Simulation summary

[LDA] Ge1 Sb2 Se1 Te3 (R3m), isolated sheet, 2L (remark: doubtful): WF = 4.38 eV
[vdW-DF-C09] (1 0 0)-oriented epsilon-Ag3Sn surface, 7.2 Å thick film: computed band gap = 0.00 eV [measured: bulk Ag3Sn (Pmmn): band gap 0 eV (a metal, no gap)]
[PBE+D3(BJ)] zinc-blende ZnS (F-43m), (110) surface, 9.5 Å film: IP = 6.02 eV [measured: ionisation energy 7.5 eV ((110) face, photoemission)]
[LDA] C3 Ge1 Si4 (Pm): DOS within ~0.4 eV of EF = 0.117 states/eV per atom
[GFN1-xTB (tight binding)] zinc-blende SiGe (F-43m): polycrystalline longitudinal sound velocity = 5.964 km s⁻¹, polycrystalline transverse sound velocity = 3.291 km s⁻¹, elastic Debye temperature θD = 383.2 K
[PET-OMAD-S (machine-learned potential)] Ga2 In1 N3 (Cm): mean atomic volume = 12.7 A^3/atom
[PBEsol] Fe3 Ni2 (R-3m): mean atomic volume = 11.0 A^3/atom
[PBEsol] Mo1 W1, (010)-cut slab, approximately 9 Å thick, {110} in cubic notation: cell parameter a = 3.141 angstrom, lattice parameter b = 4.450 angstrom, average nearest-neighbour interatomic distance = 2.655 angstrom, thickness between the outermost atoms = 6.522 angstrom
[LDA] Al1 Ga1 Sb2 (P3m1), neutral point defect V_Sb (site 1 of 6), 36 atoms/cell: computed HOMO-LUMO energy gap ΔEHL = 0.000 eV
[r2SCAN] Al4 In1 N6 Sc1 (Cm): computed band gap = 3.24 eV
[PBEsol] Co3 Ni1 Si8 (Cmmm), neutral point defect O_i, 24 atoms/cell: maximum host-atom displacement = 0.421 angstrom
[PBE] orthorhombic Co2C, (001) biaxial strain, ε∥ = +3.6%: cell parameter a = 4.516 angstrom, lattice parameter b = 4.519 angstrom, c-axis length = 2.788 angstrom [measured: Co2C (Pnnm): a = 4.371, b = 4.447, c = 2.897 Å (diffraction, on the paper's own axes)]
[PBE+D3(BJ)] S3 Sb2 (C2/m), point defect Bi_S (3-fold site), 1/18 substitution: computed largest energy gap near the Fermi level = 0.466 eV, computed HOMO-LUMO energy gap ΔEHL = 0.000 eV [measured: undoped S3 Sb2 (Pnma): band gap 1.68 eV]
[r2SCAN] As3 Ga2 In3 P2 (R3m): mean atomic volume = 25.1 A^3/atom
[PET-OMat-S (machine-learned potential)] Cs4ZnHgCl8 (Pm): polycrystalline transverse sound velocity = 0.935 km s⁻¹, elastic Debye temperature θD = 91.91 K
[MACE-MPA-0 (machine-learned potential)] Si6 Ta2 Zr1 (C222) (remark: without LO-TO splitting): highest phonon wavenumber at q = 0 (without LO–TO splitting) = 380 1/cm
[MACE-MPA-0+D3(BJ) (machine-learned potential)] Sb2Se3 (Pnma), sheet, 1 layer: enthalpy of formation = -0.16 eV atom⁻¹
[PBE+D3] (10-10)-oriented Ca1 Mg1 S2 surface (R-3m), 4.5 Å thick film: EA = 2.81 eV
[rev-vdW-DF2] FeCl3 (P312), sheet, 1 layer: enthalpy of formation = -0.78 eV atom⁻¹
[PBE] C1 Hf1 N1 Ti1 (R3m), neutral point defect V_Hf, 28 atoms/cell: average outward relaxation of the first-neighbor shell around the defect = 0.090 angstrom, maximum host-atom displacement = 0.110 angstrom
[HSE06] Hf1 O5 W1 (C2), neutral point defect V_O (next to 2 W), 28 atoms/cell: computed largest energy gap near the Fermi level = 1.972 eV, computed HOMO-LUMO energy gap ΔEHL = 1.220 eV, total magnetic moment per cell = 2 μB, largest on-site spin moment = 0.844 μB
[PBE] (0 1 0)-oriented As2 Ga4 P1 Sb1 surface (Cm), 4.1 Å thick film: IP = 5.17 eV
[PET-OMAD-S (machine-learned potential)] (0 1 0)-oriented Au1 Pd1 Sn8 surface (C222), 17.6 Å thick film: surface energy = 0.40 J/m²
[LDA] Ni2Cu3 (R-3m), Pt substituting for Ni, 7.14% Pt (remark: doubtful): total magnetic moment per cell = 0.006 μB, largest on-site spin moment = 0.001 μB
[PBEsol] Ge1 S2 Se6 Sn3, isolated sheet (remark: doubtful): IP = 5.90 eV
[PET-MAD-S 1.6 (machine-learned potential)] (1 1 0)-oriented Ba1 Ca1 Si4 surface (C2221), 13.0 Å thick film: surface energy = 0.61 J/m²
[LDA] Mo2 S3 Te1 (Cm), isolated sheet, layer count 1: IP = 5.63 eV
[PW91] (11-20)-oriented Al1 As1 Ga2 P2 surface (P3m1), 5.9 Å thick film: IP = 5.27 eV
[optB88-vdW] W2MoReS8 (Pmm2): DOS within ~0.4 eV of EF = 0.234 states/eV per atom
[MACE-MPA-0 (machine-learned potential)] Cu1 Ni2 Sn1 (Ama2): mean atomic volume = 13.4 A^3/atom [measured: Cu1 Ni2 Sn1 (Fm-3m): volume 13.05 Å³/atom (diffraction)]
[LDA] Co3 Ni2 Si10 (P-1): cell parameter a = 3.740 angstrom, lattice parameter b = 6.488 angstrom, c-axis length = 8.346 angstrom
[LDA (VWN)] Al2 Ga1 Li3 O6 (C2/m) (remark: doubtful: it includes the strain energy of another functional's geometry): energy of mixing ΔE_mix (reference states: LiAlO2 and LiGaO2, both in space group R-3m) = 7.548 meV atom⁻¹